DFT-HSE06 gives LuZn2SbO6 (R3, rhombohedral) a calculated smallest direct gap of 4.078 eV and a hole mass (harmonic mean over directions) of 2.809 m_e.
Experimentally, SiO2 (P42/mnm) has an optical gap of 8.75 eV (single crystal, 290 K, optical absorption threshold). DD-PBE0 predicts that pyrite-type SiO2 has a calculated smallest direct gap of 7.622 eV.
DFT-HSE06 gives C10HgMn2O10 (P-1) (at 4.5 GPa) a calculated smallest direct gap of 3.947 eV.
PBEsol+D3(BJ) gives C12H4P2Se2 (P-1, triclinic) (under 4 GPa pressure) a calculated smallest direct gap of 0.368 eV.
DSH gives Tl2SeCl4Br2 (I4/mmm, tetragonal) ((001) in-plane biaxial strain of +1.5%) a calculated smallest direct gap of 3.950 eV.
r2SCAN+rVV10 predicts that C5FeO5 (C2/c, monoclinic) (under 1 GPa pressure) has a calculated smallest direct gap of 3.809 eV.
DFT-PBEsol predicts that KS (P-62m, hexagonal) has a calculated smallest direct gap of 1.815 eV.
DD-r2SCANH predicts that K2ZrTiO6 (Cm, monoclinic) (+1.6% [100] uniaxial strain, lateral dimensions fixed) has a calculated smallest direct gap of 5.068 eV.
DFT (LDA) gives BS (Fmm2, orthorhombic) a calculated smallest direct gap of 3.062 eV.
r2SCAN+D3(BJ) gives HgI (I4/mmm, tetragonal) ((001) in-plane biaxial strain of -1%) a calculated smallest direct gap of 2.129 eV.
DFT-HSE06 predicts that KScC2O6 (R-3) has a calculated smallest direct gap of 5.786 eV and a median energy of the optical transitions of 12.87 eV.
r2SCAN+D4 gives C6H8N2O2 (P21/c) (+1% biaxial strain in the (010) plane) a calculated smallest direct gap of 2.624 eV.
evGW0@PBEsol gives CsGeSbI6 (P312, trigonal) a calculated smallest direct gap of 3.768 eV.
Measurements on unstrained SnBr2 (Pnma) find a band gap of 3.5 eV (single crystal, 300 K, optical absorption). DD-RSH-CAM gives SnBr2 (P-3m1) (on the lattice of GeBr2) a calculated smallest direct gap of 2.612 eV.
DFT-HSE06 gives InB3N2P2 (Pmm2, orthorhombic) ((010)-plane biaxial strain: +3%, cell clamped out of plane) a calculated smallest direct gap of 0.840 eV and a median energy of the optical transitions of 2.783 eV.
rSCAN gives Al3BNP3 (Cm, monoclinic) ((010) in-plane biaxial strain of -1%) a calculated smallest direct gap of 0.719 eV.